Task: estimate the Stillinger-Weber (force field) result for HgZn4S2Te3 (space group R3m) (+1% biaxial strain in the (0001) plane).
Answer: elastic strain energy 2.283 meV per atom and mean in-plane stress (negative in compression) 1.377 GPa

Task: estimate the LDA result for In4Al3PAs6 (space group No. 160).
Answer: directionally averaged hole effective mass (harmonic mean) 0.094 m_e

Task: estimate the LDA+U result for RbFeCl3 (space group No. 221) (-1.5% axial strain in the [001] direction).
Answer: magnetization M 0.00 Bohr magnetons per atom

Q: What does PBEsol give for SnSi2 (space group Imma)?
A: The volume per atom is 19.5 A^3/atom.

Q: What does HSE06 give for La4FeAg2 (space group No. 12) (external pressure of 6 GPa) (remark: doubtful: it relaxed to a cell whose proportions differ from the given one's by over 8%)?
A: The calculated band gap E_g is 0.00 eV.

Task: estimate the PBEsol result for Pd2Cu13 (space group No. 2).
Answer: volume per atom 11.8 A^3/atom

Task: estimate the PBEsol result for MnPd4CuGa2 (space group No. 123) (external pressure of 1.5 GPa).
Answer: relative change in volume ΔV/V_0 -0.852 %

Q: What does PBEsol give for EuPt4Ag (space group No. 216) (remark: not the ground state)?
A: The spin polarization near E_F is 64.73 %, the G_H is 77.29 GPa, the Young's modulus (Voigt–Reuss–Hill average) is 202.3 GPa, the single-crystal elastic constant C11 is 256.0 GPa, the single-crystal elastic constant C12 is 136.2 GPa and the single-crystal elastic constant C44 is 91.68 GPa.

Q: What does HSE03 give for BaSrPbF6 (space group No. 44) (+2% axial strain in the [100] direction)?
A: The calculated smallest direct gap is 6.508 eV.

Task: estimate the B3PW91 result for SiSn (space group No. 186) (+3% isotropic strain within the (0001) plane).
Answer: calculated smallest direct gap 0.690 eV

Task: estimate the r²SCAN result for LiHfPtGa (space group F-43m).
Answer: calculated smallest direct gap 2.300 eV

Q: What does LDA give for TlRbSn2O3 (space group No. 166) (same cell size and shape as CsRbSn2O3)?
A: The calculated band gap E_g is 0.68 eV.

Task: estimate the HSE06+BSE result for diarsenic trioxide (space group No. 160).
Answer: refractive index n at 589 nm with electron-hole interaction 2.023
Experimentally, As2O3 (claudetite) has a refractive index of 1.92 (biaxial crystal).

Task: estimate the N12 result for CrAs2 (space group Pnn2) (at 2.5 GPa).
Answer: maximum spin magnetic moment on a single atom 1.773 Bohr magnetons

Task: estimate the PBEsol result for Al2GaPAs2 (space group No. 44) (remark: doubtful: the differences between the cells may be largely numerical noise or rounding).
Answer: effective mass of electrons 0.32 m_e

Q: What does PBEsol give for Zr2FeIn3 (space group P63/mmc) (on the lattice of Zr2FeAl3)?
A: The incompressibility is 244 GPa.

Task: estimate the SevenNet-l3i5 (machine-learned potential) result for Mg4ZnS5 (space group No. 160) (+0.75% axial strain in the [11-20] direction).
Answer: elastic strain energy 0.235 meV per atom and σ_uniaxial (tensile > 0) 0.442 GPa

Task: estimate the PBEsol result for Pd7PbP2 (space group I4/mmm) (+1.2% biaxial strain in the (001) plane).
Answer: calculated band gap E_g 0.00 eV

Task: estimate the vdW-DF result for MnNiZn2 (space group No. 139) (external pressure of 3 GPa).
Answer: magnetization M 0.90 Bohr magnetons per atom

Task: estimate the HSE06 result for Nb2Ru3Sn2 (space group R3m) (+2.25% shear strain between [1-100] and [11-20]).
Answer: calculated smallest direct gap 1.319 eV, elastic strain energy 1.888 meV per atom and shear stress σ_s 2.370 GPa

Task: estimate the HSE12 result for MnSn2TaO8 (space group Immm).
Answer: maximum spin magnetic moment on a single atom 3.555 Bohr magnetons

Q: What does r²SCAN give for FePS (space group No. 14)?
A: The volume per atom is 13.0 A^3/atom.

Task: estimate the r2SCAN+D4 result for C4H6O2Te2 (space group No. 2) (remark: doubtful).
Answer: effective mass of electrons 2.22 m_e

Task: estimate the LDA+U result for MgVO3 (space group No. 63) (-3% isotropic strain within the (010) plane).
Answer: effective mass of electrons 2.18 m_e

Task: estimate the HSE06 result for LiCaBN2 (space group No. 119).
Answer: volume per atom 16.1 A^3/atom

Q: What does HSE06 give for MgAg2C2O6 (space group No. 147)?
A: The calculated smallest direct gap is 4.390 eV.

Task: estimate the TASK result for C38-type manganese aluminum germanide (-0.5% axial strain in the [100] direction).
Answer: electronic DOS in a window of about ±0.2 eV centered on the Fermi energy 0.411 states/eV per atom, spin polarization near E_F -27.54 % and maximum spin magnetic moment on a single atom 3.144 Bohr magnetons
Experimentally, unstrained MnAlGe (P4/nmm) has an ordered moment of 1.4 μB (powder, for Mn, neutron diffraction).

Q: What does HSE06 give for Ba2TiRuO6 (space group I4/mmm)?
A: The maximum spin magnetic moment on a single atom is 1.303 Bohr magnetons.

Task: estimate the PBEsol result for MgCd3S3Se (space group Fmmm).
Answer: volume per atom 19.9 A^3/atom

Q: What does HSE06 give for Sc8Te3Se9 (space group No. 5) ((010) plane strained biaxially by +4.5%, remaining dimensions unchanged)?
A: The ⟨d_NN⟩ is 2.729 Å, the shortest center-to-vertex distance in the Te coordination polyhedron is 2.888 Å and the longest Te–X distance (X = first-shell neighbor) is 3.021 Å.

Task: estimate the r²SCAN result for Cd2Be4Se3Te3 (space group No. 156) (+2.4% isotropic strain within the (0001) plane).
Answer: volume per atom 24.5 A^3/atom

Q: What does r²SCAN give for LaY2Co4Ga2 (space group No. 12) (remark: doubtful)?
A: The shortest center-to-vertex distance in the La coordination polyhedron is 2.672 Å and the longest La–X distance (X = first-shell neighbor) is 2.672 Å.